DFT results

As measured, unstrained Si3N4 (P63/m) has a volume of 10.40 Å³/atom (295 K, diffraction). DFT-PBE gives cubic silicon nitride (-1% (001) biaxial strain) an average volume per atom of 8.3 Å³ per atom. DFT-r2SCAN predicts that Sc2CH2 [I-4m2] has a crystal density of 2.008 g/cm^3, a mean distance to the closest neighbouring atom of 2.030 Å, an a of 3.893 Å, a unit-cell parameter c of 11.34 Å and an average distance from the Sc site to its 5 nearest neighbors of 2.099 Å. PW91 gives calcium fluoride [P42/mnm, no. 136] ((001) biaxial strain, ε_∥ = +3.6%, ε_⊥ = 0) an E_strain of 18.38 meV per atom and an average in-plane stress (tensile positive) of 4.627 GPa. DFT-r2SCAN gives AlTi2Hf2N3 [P63/mmc, no. 194] (-2% (0001) biaxial strain) a computed energy gap of 0.00 eV. DFT-PBE predicts that MnNi3 [P4/mmm] (remark: doubtful) has a D(E) averaged from about 0.4 eV below to about 0.4 eV above E_F of 1.381 states/eV per atom. DFT-PBEsol predicts that ZnMg3S3Se [Pmm2, no. 25] (-2% (001) biaxial strain) has a conduction-band effective mass of 0.22 m_0. HSE06@PBE predicts that Ga2SeS [P-6m2, no. 187] (-2.4% (0001) biaxial strain) has a computed direct band gap of 2.677 eV. DFT-r2SCAN predicts that Fe2CsF7 [I4/mcm, no. 140] has a total magnetic moment per atom of 0.00 Bohr magnetons per atom. HSEsol gives Ti2LaKO6 [Fm-3m, no. 225] (lattice parameters set to KLaHf2O6 values) a computed direct band gap of 2.752 eV. rev-vdW-DF2 gives Ta2LiKO6 [R3, no. 146] a computed direct band gap of 2.636 eV. PW91 gives Pt3Sc2Si2 [Pbam, no. 55] (+0.75% (010) biaxial strain) a D(E) averaged from about 0.4 eV below to about 0.4 eV above E_F of 0.251 states/eV per atom. DFT-PBE gives PtLa2O4 [I4/mmm, no. 139] (2 GPa) (remark: doubtful) a D(E) averaged from about 0.2 eV below to about 0.2 eV above E_F of 0.278 states/eV per atom. In the lab, SiO2 (amorphous) shows an electron mass of 0.5 m_e (film, tunnelling effective mass, thermally grown thin oxide, Fowler-Nordheim tunnelling). DFT-r2SCAN gives high quartz (silica) ((0001) biaxial strain, ε_∥ = -2.4%, ε_⊥ = 0) a conduction-band effective mass of 0.53 m_0. PET-OMat-S (machine-learned potential) predicts that Cr3ZnN [Pm-3m] has an average volume per atom of 11.3 Å³ per atom. DFT-PBE gives SnSi3O8 [C2/m, no. 12] (+0.5% (100) biaxial strain) an average volume per atom of 9.1 Å³ per atom. DFT-PBE gives CsPbClI2 [Pmmm] a bulk modulus K of 15 GPa. AM05 predicts that monoclinic hafnium oxide (remark: doubtful: it includes the strain energy of another functional's geometry) has a ΔE (vs. Pca21 phase) of -23.50 meV per atom. DFT (LDA) predicts that TiSnS4 [Imma] (-0.5% uniaxial strain along [010]) has an average volume per atom of 20.3 Å³ per atom. DFT-PBEsol gives Li2PbSrH6 [P4/mmm] a bulk modulus K of 49 GPa. DFT-PBEsol predicts that IrPtGe2 [Pmc21, no. 26] (-0.8% (001) biaxial strain) has an a of 3.646 Å, a lattice constant b of 6.131 Å, a unit-cell parameter c of 5.578 Å, a crystal density of 14.19 g/cm^3, a mean distance to the closest neighbouring atom of 2.464 Å and a smallest first-neighbour distance of iridium of 2.462 Å. PET-OMAD-S (machine-learned potential) gives AgW6 [Fmmm, no. 69] (remark: without LO-TO splitting) an ω_max(Γ) of 206 cm^-1. DFT (LDA) gives AlGa4P2As3 [R3m, no. 160] (+0.5% (0001) biaxial strain) an a of 3.934 Å, a unit-cell parameter c of 47.77 Å, a crystal density of 4.610 g/cm^3, a mean distance to the closest neighbouring atom of 2.388 Å, a smallest first-neighbour distance of gallium of 2.347 Å and a longest Ga bond length in the first coordination shell of 2.429 Å. Measurements on unstrained GaP (F-43m) find a hole mass of 0.6 m_e (single value). TASK predicts that wurtzite gallium phosphide [P63mc, no. 186] ([1-100] axis strained uniaxially by +0.5%) has a directionally averaged hole effective mass (harmonic mean) of 0.315 m_0. Experiment gives unstrained Li (Fm-3m) a volume of 21.35 Å³/atom (diffraction). PW91 predicts that lithium [Fm-3m, no. 225] (+3% (111) biaxial strain) has an average volume per atom of 21.3 Å³ per atom. PET-OMAD-S (machine-learned potential) gives InP2N3 [Cm, no. 8] an average volume per atom of 14.4 Å³ per atom. Measurements on Bi2Se3 (R-3m) find a Young's modulus of 58.6 GPa (film, polycrystalline, (00l)-textured, nanoindentation). MACE-MPA-0+D3(BJ) (machine-learned potential) gives α-bismuth selenide a G_VRH of 16.12 GPa, a polycrystalline Young's modulus (Hill) of 42.35 GPa, a c11 of 74.14 GPa, a c12 of 30.00 GPa, a c13 of 27.39 GPa and a c33 of 40.52 GPa. rev-vdW-DF2 predicts that hexagonal GST-147 [P-3m1, no. 164] (+2.4% (0001) biaxial strain) (remark: without LO-TO splitting) has an ω_max(Γ) of 155 cm^-1. DFT (LDA) gives hexagonal Co2Ge [P63/mmc] a D(E) averaged from about 0.2 eV below to about 0.2 eV above E_F of 1.086 states/eV per atom. DFT-PBEsol gives Ca4Te3Se [Pm-3m, no. 221] an a of 6.206 Å, a crystal density of 4.322 g/cm^3 and a mean distance to the closest neighbouring atom of 3.103 Å. MACE-MPA-0 (machine-learned potential) gives Ni3Ag3Sn2 [Pmm2] a lowest Γ-point phonon frequency excluding acoustic modes (imaginary reported as negative) of 50.19 cm^-1. As measured, unstrained SnO2 (P42/mnm) has a volume of 11.91 Å³/atom (diffraction). rigid-ion Morse (force field) gives rutile tin dioxide [P42/mnm, no. 136] ([001] axis strained uniaxially by -1%) an average volume per atom of 11.9 Å³ per atom. DFT-PBE gives BiGaFe3 [R-3m, no. 166] ((0001) biaxial strain, ε_∥ = +1.6%, ε_⊥ = 0) a total magnetic moment per atom of 1.31 Bohr magnetons per atom.